Task: estimate the r2SCAN0 result for Pb2ZrTiO6 [P4mm].
Answer: computed E_g^dir 5.068 eV

Q: What does HSE06@PBE give for Zn3HgS2Se2 [#156]?
A: The computed E_gap is 0.96 eV.

Task: estimate the r2SCAN result for Si4C3Ge [#115].
Answer: density of electronic states g(E) within roughly 0.2 eV on either side of the Fermi level 0.170 states/eV per atom

Task: estimate the B3LYP result for TiAlSnLaO6 [#216].
Answer: computed E_gap 3.51 eV

Task: estimate the PBEsol result for Al2In2BAs5 [#8] ((001) in-plane biaxial strain of -3%, no out-of-plane cell relaxation).
Answer: strain energy E_s 22.16 meV atom⁻¹ and direction-averaged in-plane stress σ_ip (positive for tension) -5.522 GPa

Q: What does PBE give for Ti3AlN4 [C2/m]?
A: The crystal density is 5.034 g/cc, the average distance from each atom to its closest neighbor is 2.064 Å, the a-axis length is 9.902 Å, the unit cell dimension b is 2.957 Å, the unit cell dimension c is 5.179 Å and the angle between the a and c axes of the conventional cell is 99.61 °.

Q: What does PBEsol give for rock-salt scandium nitride (under +1.12% shear between [110] and [001])?
A: The average distance from each atom to its closest neighbor is 2.236 Å, the shortest center-to-vertex distance in the Sc coordination polyhedron is 2.236 Å and the maximum first-shell bond length around scandium is 2.236 Å.

Task: estimate the Stillinger-Weber (force field) result for ZnCd3S4 [#156] (biaxial ε_∥ = -2.4%, (0001) plane).
Answer: strain energy E_s 12.98 meV atom⁻¹ and direction-averaged in-plane stress σ_ip (positive for tension) -3.792 GPa

Task: estimate the PBEsol result for tetragonal Mo5Si3 [I4/mcm] (+1.5% biaxial strain in the (110) plane).
Answer: strain along the (110) plane normal -1.022 %

Task: estimate the Stillinger-Weber (force field) result for HgZn2SeTe2 [#119] (remark: without LO-TO splitting).
Answer: ω_max(Γ) 304 cm^-1

Task: estimate the PBE result for SnHf2Sr3O9 [#123] (pressure: 7.5 GPa).
Answer: mean atomic volume 13.5 Å³/atom

Task: estimate the LDA result for SnNbSe2Te2 [#10].
Answer: mean atomic volume 26.4 Å³/atom

Q: What does MACE-MPA-0 (machine-learned potential) give for TiNiCuGa [P4mm] (remark: without LO-TO splitting)?
A: The ω_max(Γ) is 227 cm^-1.

Task: estimate the WC result for RuMoV2 [#225].
Answer: minimum optical phonon frequency ω_min at the Γ point (imaginary modes negative) 200.7 cm^-1

Q: What does optB88-vdW give for CdI2-type germanium diselenide (keeping the SnSe2 lattice)?
A: The minimum optical phonon frequency ω_min at the Γ point (imaginary modes negative) is 89.49 cm^-1.

Task: estimate the HSE06@PBE result for alpha-germanium nitride (biaxial ε_∥ = +3%, (11-20) plane).
Answer: computed E_g^dir 3.332 eV

Q: What does LDA give for InAg3 [#164] ((0001) in-plane biaxial strain of +2.4%, no out-of-plane cell relaxation) (remark: doubtful)?
A: The Fermi velocity averaged over the Fermi surface is 11.29 10⁵ m/s.

Q: What does LDA give for SnGe3Se4 [Pm] (+3% biaxial strain in the (001) plane)?
A: The mean atomic volume is 23.8 Å³/atom.

Task: estimate the GW (G₀W₀@PBE) result for HfZrO4 [P-4m2] (+1.6% uniaxial strain along [110]).
Answer: computed E_g^dir 5.808 eV

Q: What does PBE0@PBE give for SnGe3S4 [#6]?
A: The computed E_gap is 2.03 eV.
Experiment gives Ge0.75Sn0.25S (Pnma) a band gap of 1.4 eV (nanostructure, diffuse reflectance).

Task: estimate the PBE+D3 result for SiO2 [P6322] (remark: doubtful).
Answer: harmonic mean of the directional hole effective masses 1.706 m0

Q: What does PBE give for Ti3Si3N8 [#174]?
A: The mean atomic volume is 12.3 Å³/atom.

Task: estimate the r2SCAN result for Pb2CaFeO4 [Pmmm].
Answer: magnetic moment per atom 0.47 μ_B/atom

Task: estimate the MACE-MPA-0 (machine-learned potential) result for ZrO2 [Pca21] (-2.4% uniaxial strain along [100]).
Answer: strain energy E_s 6.060 meV atom⁻¹ and σ_uniaxial (tensile > 0) -6.966 GPa

Q: What does PET-OMat-S (machine-learned potential) give for Ru3Ta3P2 [#6] (remark: doubtful: it relaxed to a cell whose proportions differ from the given one's by over 8%)?
A: The mean atomic volume is 15.5 Å³/atom.

Task: estimate the HSE06@PBE result for alpha-gallium phosphate ((0001) in-plane biaxial strain of +2.4%, no out-of-plane cell relaxation).
Answer: computed E_gap 6.17 eV
In the lab, unstrained GaPO4 (P3121) shows a band gap of 7.1 eV.

Task: estimate the r2SCAN result for alpha-chromia.
Answer: maximum spin magnetic moment on a single atom 2.291 μ_B
In the lab, it shows an ordered moment of 2.76 μB (corundum, for Cr).

Q: What does PBE0 give for AgCsF2 [#166]?
A: The computed E_gap is 4.62 eV.

Task: estimate the PBE0@PBE result for GeSi3O8 [#143] (biaxial ε_∥ = -1%, (0001) plane).
Answer: computed E_gap 7.52 eV

Task: estimate the r2SCAN result for AgNi3V4O12 [#12].
Answer: magnetic moment per atom 0.05 μ_B/atom

Task: estimate the r2SCAN result for GaMg2AgSe4 [#31].
Answer: a-axis length 8.455 Å, unit cell dimension b 7.104 Å, unit cell dimension c 6.818 Å, crystal density 4.396 g/cc, average distance from each atom to its closest neighbor 2.479 Å and shortest center-to-vertex distance in the Mg coordination polyhedron 2.553 Å

Task: estimate the PBEsol result for Re3TiS4Te4 [#160].
Answer: E_form -0.55 eV atom⁻¹